First-principles data

Calculations on Cd₄AlGa₃As₄S₄ [R3m] with PBEsol yield a volume of 24 Å³/atom.
With MACE-MPA-0 (machine-learned potential), we obtain for Mn2Ga2AlIn [Amm2] a volume of 18 Å³/atom.
With SG4, we obtain for Zn2Si2Bi3Sb [P1] a volume of 29 Å³/atom.
With rVV10, we obtain for Zr₄S₅SeTe₂ [Pm] a volume of 26 Å³/atom.
With HSE06+D3, we obtain for MgI₂ [R3̄m] a volume of 35 Å³/atom. When MgI2 (P-3m1) is measured, the volume is 34.18 Å³/atom (150 K, diffraction).
With r2SCAN, we obtain for Fe₅Co₃Pd₂ [P4/mmm] a volume of 12 Å³/atom.
Calculations on Ca₂PtAu [Amm2] with r2SCAN yield a volume of 24 Å³/atom.
With HSE06, we obtain for BaIrPtO₆ [P312] a volume of 15 Å³/atom.